GGA-PBE run on TaInK4Cl12 (R-3m, no. 166) finished: volume = 30.4 Å³ per atom
GGA-PBE run on hafnium zirconate (HfZrO4) (I-4m2, no. 119) finished: volume = 14.4 Å³ per atom
LDA run on Pb2SnS2Te (Immm) finished: volume = 26.4 Å³ per atom
SevenNet-l3i5 (machine-learned potential) run on Sn3In3Au2Ni2 (P3m1, no. 156) finished: volume = 21.7 Å³ per atom
GGA-PBEsol run on low cristobalite (silicon(IV) oxide) finished: volume = 14.9 Å³ per atom [measured: volume = 14.11 Å³/atom (10 K, diffraction)]
r²SCAN run on Ta3RuO8 (R-3, no. 148) finished: volume = 10.5 Å³ per atom
GGA-PBEsol run on Au3CuNi2Sn2 (Amm2) finished: volume = 16.3 Å³ per atom
LDA run on GeIn2Te4 (R-3m, no. 166) finished: volume = 27.9 Å³ per atom
rigid-ion Morse (force field) run on SnTiCa2O6 (Pmm2, no. 25), at 16 GPa (remark: doubtful) finished: volume = 11.3 Å³ per atom
WC run on Mo2Nb3CN4 (Amm2, no. 38), biaxial ε_∥ = +1.5%, (001) plane finished: volume = 10.7 Å³ per atom
PET-OMat-S (machine-learned potential) run on Ir2MgSi (Fm-3m, no. 225) finished: volume = 13.7 Å³ per atom
EAM (force field) run on Ni4PtCoFe2 (Pmmm, no. 47) finished: volume = 11.3 Å³ per atom
GGA-PBEsol run on PdCoSi2 (P21, no. 4) finished: volume = 12.2 Å³ per atom
RPBE run on half-Heusler lanthanum platinum bismuthide finished: volume = 28.9 Å³ per atom
MACE-MPA-0 (machine-learned potential) run on HfZrMo2C4 (C2/m), -0.8% biaxial strain in the (001) plane finished: volume = 11.3 Å³ per atom
GGA-PBEsol run on CoCuAg (P3m1, no. 156) (remark: not the ground state) finished: volume = 13.0 Å³ per atom